BiSbGa2Te6, sheet, +1.5% biaxial strain in its plane by GLLB-SC => direction-averaged hole mass m_h (harmonic mean) 0.596 m_e
B2Te5 [I4/m, no. 87] by PET-OMAD-S (machine-learned potential) => mean atomic volume 25.4 Å^3/atom
Ga3PAs2 [P3m1, no. 156], (0001)-plane biaxial strain: +1.5% by PET-MAD-S 1.6 (machine-learned potential) => minimum optical phonon frequency ω_min at the Γ point (imaginary modes negative) 58.67 1/cm
LuYO3 [P3m1, no. 156] by PBE => calculated E_g 4.38 eV
Li6CoCl8 Suzuki phase by r2SCAN => net spin moment 0.20 μ_B/atom
GaN [Fmm2], at 1.5 GPa by rVV10 => lattice parameter along the a axis 3.300 Å, length of lattice vector c 5.498 Å, mass density 5.076 g/cm3, ⟨d_NN⟩ 1.867 Å; vs experiment: GaN (wurtzite, P63mc) at ambient pressure: density = 6.15 g/cm³
Cu2InGaO4 [P-3m1, no. 164], under uniaxial strain of +0.5% in the [0001] direction by GW (G0W0 from PBE) => calculated lowest direct bandgap 2.208 eV
HfNb4N5 [Immm, no. 71], under 10 GPa pressure by PBEsol => calculated E_g 0.00 eV
MoZrSe4, 2D sheet, with the lattice vectors of MoReSe4 by rev-vdW-DF2 => DOS near E_F (about ±0.2 eV) 0.704 states/eV per atom
Ir4SiGe [P-6m2, no. 187] by rVV10 (remark: doubtful: it includes the strain energy of another functional's geometry) => formation energy -0.03 eV per atom
Sr3Ru2O5Br2 [I4/mmm, no. 139], (001)-plane biaxial strain: -3% by r2SCAN => DOS near E_F (about ±0.4 eV) 0.570 states/eV per atom
Sn5S7Se3 [P3m1, no. 156], P3m1 configuration, 20% heteroatomic pairs by PET-MAD-S 1.6+D3(BJ) (machine-learned potential) => formation energy -0.54 eV per atom
Ba2ZrTiO6 [Fm-3m, no. 225], under 10 GPa pressure by r2SCAN => electron band mass 0.62 m_e
MnVC2 [Amm2, no. 38] by PW91 => net spin moment 0.17 μ_B/atom
SnSi2Ge3 [Cm, no. 8], Cm site ordering by PBE => energy difference ΔE with respect to the Cc ordered configuration 17.25 meV atom⁻¹
orthorhombic tungsten diphosphide, under uniaxial strain of +1% in the [010] direction by PBE => longest P bond length in the first coordination shell 2.174 Å, mean strain normal to the load axis -0.235 %
Sb4O4SeTe [C2/m, no. 12] by r2SCAN => electron band mass 0.18 m_e
InC [P63/mmc, no. 194] by vdW-DF2 (remark: doubtful: it relaxed to a cell whose proportions differ from the given one's by over 8%) => minimum optical phonon frequency ω_min at the Γ point (imaginary modes negative) -100.7 1/cm
PbVO4 [I41/amd, no. 141] by revPBE => DOS near E_F (about ±0.4 eV) 0.312 states/eV per atom
WMoO6 [Pmm2, no. 25], (001)-plane biaxial strain: -4.5% by PBEsol => mean atomic volume 13.7 Å^3/atom
cubic gallium antimonide by PBEsol (remark: without LO-TO splitting) => highest phonon wavenumber at q = 0 (without LO–TO splitting) 223 1/cm; vs experiment: highest zone-centre phonon = 226 cm⁻¹ (by Raman scattering, on a bulk sample)
BaCuSeF [P4/nmm, no. 129] by r2SCAN+D3(BJ) => direction-averaged hole mass m_h (harmonic mean) 0.810 m_e
WMoTe4 [P-6m2, no. 187] by GLLB-SC => direction-averaged hole mass m_h (harmonic mean) 0.517 m_e
Pd (palladium) [Fm-3m, no. 225], under 1.5 GPa pressure by r2SCAN => lattice parameter along the a axis 3.901 Å, mass density 11.90 g/cm3, ⟨d_NN⟩ 2.759 Å, shortest bond length from Pd to its first coordination sphere 2.759 Å, longest Pd bond length in the first coordination shell 2.759 Å, volumetric change -0.792 %; vs experiment: Pd (Fm-3m) at ambient pressure: a = 3.88 Å, density = 12 g/cm³ (at STP)
ZrSSe [P63mc, no. 186] by PBE+D3(BJ) => mean atomic volume 23.5 Å^3/atom
CuPt-type InGaAs2, (0001)-plane biaxial strain: +2% by PBEsol => elastic strain energy 7.423 meV atom⁻¹, mean in-plane stress σ_∥ (positive = tensile) 2.329 GPa
Ba3Al2Sn2 [Immm, no. 71] by r2SCAN => longest Al bond length in the first coordination shell 2.768 Å
WMoN2 [P3m1], +0.75% biaxial strain in the (11-20) plane by AM05 => mean atomic volume 11.6 Å^3/atom
Cs2NaYCl6 (cesium sodium yttrium chloride) [P4/mmm, no. 123], P4/mmm configuration, 33% heteroatomic pairs by PET-OMat-S (machine-learned potential) => energy difference ΔE with respect to the Fm-3m ordered configuration 69.11 meV atom⁻¹
Cs6Se2ICl [P-6m2, no. 187] by PBE => formation energy -1.22 eV per atom
Ga2AlSb3 [Imm2, no. 44] by LDA (remark: doubtful: the gap is so narrow that the bands may be crossed or inverted) => calculated E_g 0.04 eV
Pb2SSe [P4/nmm, no. 129], (001) biaxial strain, ε_∥ = +1.5%, ε_⊥ = 0 by r2SCAN => ⟨d_NN⟩ 3.002 Å, shortest bond length from S to its first coordination sphere 2.959 Å, longest S bond length in the first coordination shell 3.085 Å